Calculated properties

We ran HLE17 on TaW in Cmm2 and found that its density of states within about 0.2 eV of the Fermi level is 0.747 states/eV per atom.
Measurements on unstrained TiO2 (Pbca) find a volume of 10.72 Å³/atom (diffraction). We ran GGA-PBEsol on brookite (titanium dioxide) (uniaxial [001] strain of +0.8%) and found that its volume is 10.7 Å³ per atom.
We ran r²SCAN+D3(BJ) on BiSb3SeTe5 in Cm, monoclinic (remark: doubtful: the gap is so narrow that the bands may be inverted) and found that its hole mass (harmonic mean over directions) is 0.121 m_e.
We ran HSE06 on MoSeTe in P-3m1 (on the lattice of ZrSeTe) and found that its magnetic moment is 0.70 μB per atom.
We ran LDA on CuAg3Br4Cl4 in C2/m, monoclinic (remark: doubtful) and found that its energy of mixing from AgBrCl and CuBrCl in the P2/m structure is -0.944 meV/atom.
When CaMg2Ga4 in I4/mmm, tetragonal is calculated with LDA (remark: doubtful: it includes the strain energy of another functional's geometry), the formation energy is -0.28 eV per atom.
When Zr4PdPt3Ge4 in P-43m, cubic is calculated with GGA-PBEsol, the lowest optical phonon at the zone centre (negative if imaginary) is 100.7 cm⁻¹ and the birefringence (extraordinary less ordinary index) is 0.000.
When Y2SeOF2 in P4mm, tetragonal is calculated with GGA-PBEsol (remark: doubtful: the cell and its end members may not have kept one structure), the energy of mixing from YOF and YSeF in the P4/nmm structure is 280.2 meV/atom.